[r2SCAN+rVV10] 1T-hafnium(IV) selenide (remark: without LO-TO splitting): highest zone-center phonon frequency = 221 cm⁻¹
[SevenNet-l3i5 (machine-learned potential)] tetragonal CoNiCu₂ in P4mm (remark: without LO-TO splitting): highest zone-center phonon frequency = 352 cm⁻¹
[PBEsol] Ba2ZrTiO6 in P4/mmm (remark: without LO-TO splitting): highest zone-center phonon frequency = 751 cm⁻¹
[MACE-MPA-0 (machine-learned potential)] tetragonal Bi₂IrMnO₆ in P4mm (remark: doubtful: it relaxed to a cell whose proportions differ from the given one's by over 8%; without LO-TO splitting): highest zone-center phonon frequency = 633 cm⁻¹
[PET-MAD-S 1.6 (machine-learned potential)] 2H-Si₀.₅Ge₀.₅, -2% axial strain in the [11̄00] direction (remark: without LO-TO splitting): highest zone-center phonon frequency = 417 cm⁻¹ [expt.: Si0.5Ge0.5 (diamond-type random alloy, Fd-3m): highest zone-centre phonon 490 cm⁻¹ (film, 300 K, Raman scattering)]
[PBE+D3] MgZnSe2 in Cmmm (remark: doubtful; without LO-TO splitting): highest zone-center phonon frequency = 482 cm⁻¹
[PBEsol] wurtzite zinc telluride in P6₃mc (remark: without LO-TO splitting): highest zone-center phonon frequency = 184 cm⁻¹ [expt.: ZnTe (zinc blende, F-43m): highest zone-centre phonon 177 cm⁻¹ (single crystal, 300 K, off-resonance Raman)]
[PBE] trigonal ordered Cd₀.₅Hg₀.₅S in P3m1 (remark: without LO-TO splitting): highest zone-center phonon frequency = 273 cm⁻¹